| Formula | Symmetry | Case | Theory | Remark | Result | expt. |
|---|---|---|---|---|---|---|
| Cu$_{4}$In$_{3}$AlSe$_{8}$ | P1 | - | HSE06, with r2SCAN's spin-orbit correction | - | calculated band gap E$_{g}$ in the photovoltaic cell 1.05 eV | CuIn0.75Al0.25Se2 (alloy, I-42d): band gap 1.25 eV (film, long-wavelength edge of solar-cell quantum efficiency) |
| BaZrSnO5 | R-3m | - | r²SCAN | - | mean atomic volume 14.0 Å^3/atom | - |
| AlWO5 | P-1 | - | r2SCAN+rVV10 | the magnetic order is undecided | net spin moment 0.07 μB per atom | - |
| AgZnBSe$_{3}$ | I-42d | - | r2SCAN+rVV10 | - | calculated band gap 1.36 eV | - |
| Co$_{3}$In | P6$_{3}$/mmc | - | r²SCAN | - | crystallographic density D$_{x}$ 8.77 g/cm³; signed distance to the hull of all other phases (positive above) 202 meV/atom; cohesive energy per atom 3.95 eV atom⁻¹; total density of states (TDOS) at E$_{F}$ 0.49 per eV per atom | - |
| MgB$_{12}$H$_{9}$ | C2/m | (111) slab | r²SCAN | perhaps lowered by a distortion | surface energy σ 0.72 J m⁻² | - |
| Mg$_{2}$AlNbO$_{6}$ | R3 | - | r²SCAN | - | crystallographic density D$_{x}$ 4.33 g/cm³; signed distance to the hull of all other phases (positive above) 66 meV/atom; cohesive energy per atom 6.07 eV atom⁻¹ | - |
| Er$_{2}$LuC$_{2}$ | P3m1 | - | r²SCAN | - | formation energy -0.50 eV atom⁻¹ | - |
| ZnPdScF7 | P21212 | - | r²SCAN | - | formation energy -2.88 eV atom⁻¹ | - |
| ScSi$_{3}$ | I4/mmm | - | r²SCAN | - | calculated band gap 0.00 eV | - |
| Co$_{5}$SiB$_{2}$ | I4/mcm | (102) slab | r²SCAN | - | surface energy σ 2.31 J m⁻² | - |
| In2MoO3 | Pm | - | r²SCAN | - | calculated band gap 0.00 eV | - |
| LiCa5CoPd3N2 | Pmm2 | - | r²SCAN | - | net spin moment 0.00 μB per atom | - |
| Ga | Immm | no spin | r²SCAN | - | mean atomic volume 20.3 Å^3/atom | Ga (Cmcm): volume 18.63 Å³/atom (220 K, diffraction) |
| CdBr$_{3}$Cl$_{2}$ | P-1 | - | r2SCAN+rVV10 | - | mean atomic volume 29.6 Å^3/atom | - |
| Ba$_{3}$Sb$_{2}$P$_{4}$ | P2$_{1}$ | - | r²SCAN | - | mean atomic volume 31.2 Å^3/atom | - |